First-principles data

| Crystal | Symmetry | Case | Functional | Remark | Result | experimental value |
|---|---|---|---|---|---|---|
| Sn2GeS2Se4 | - | neutral S vacancy (next to 2 Ge and 1 Sn) in a sheet, 27-atom cell | GGA-PBEsol | doubtful | ionization energy 5.45 eV | - |
| Hf3TiN2 | Amm2 | (010) surface, 7.5 Å film | revPBE | - | calculated band gap 0.00 eV | - |
| CdSn₅O₆ | Pmm2, No. 25 | F_O (site 1 of 4), 1/12 substitution | DFT-LDA | doubtful: it includes the strain energy of another functional's geometry | substitution energy -0.48 eV | - |
| ordered InP₀.₂As₀.₈ | I-4, No. 82 | Te_As, Te doping level: 25% | GGA-PBEsol | - | lattice constant a 9.806 Å; lattice constant c 6.209 Å; mean distance from the doped site to its 4 nearest neighbours 2.909 Å; change in volume per atom 8.125 % | - |
| Hf₂ZrSnSe₈ | - | two-dimensional crystal | HSE | doubtful: the k-points may have missed a band edge, or a crossing of bands | electron affinity 6.19 eV | - |
| Si₈GeC₇ | Pm, No. 6 | - | PET-MAD-S 1.6 (machine-learned potential) | - | bulk modulus 167 GPa | - |
| corundum-type indium oxide | R-3c, No. 167 | (0001) surface, d_slab = 4.9 Å | GGA-PBEsol | - | electron affinity 4.38 eV | In2O3 (Ia-3): electron affinity 4.5 eV |
| ordered In₀.₅Ga₀.₅Te | - | neutral Vac_Ga (site 2 of 2) in a sheet, 36-atom supercell, elemental reference states | GGA-PBE | - | formation energy 1.98 eV | - |
| ilmenite sodium bismuthate | R-3, No. 148 | - | MACE-MPA-0+D3(BJ) (machine-learned potential) | - | volume 14.4 Å³/atom | volume 14.30 Å³/atom (diffraction) |
| GeSi₁₁ | Pmm2, No. 25 | neutral Vac_Si (site 3 of 7), 24-atom supercell | GGA-PBE | - | calculated gap between filled and empty levels 0.000 eV | - |
| magnesium indium sulfide | Fd-3m, No. 227 | - | PET-MAD-S 1.6 (machine-learned potential) | - | volume 22.5 Å³/atom | volume 21.80 Å³/atom (diffraction) |
| NaLiSe | F-43m | - | SCAN | - | hole mass (harmonic mean over directions) 0.780 m_e | - |